At the MACE-MPA-0+D3(BJ) (machine-learned potential) level, Al2CdSiO6 (P-3m1) (remark: without LO-TO splitting) shows a top optical phonon of 879 cm-1.
According to LDA, cubic gallium arsenide (-0.8% uniaxial strain along [110]) (remark: without LO-TO splitting) has a top optical phonon of 274 cm-1. As measured, unstrained GaAs (F-43m) has a highest zone-centre phonon of 268.2 cm⁻¹ (far-infrared ellipsometry).
At the PBEsol level, Zn2SeS (P63mc) (remark: without LO-TO splitting) shows a top optical phonon of 329 cm-1.
According to r2SCAN+rVV10, hexagonal GST-147 (remark: without LO-TO splitting) has a top optical phonon of 175 cm-1.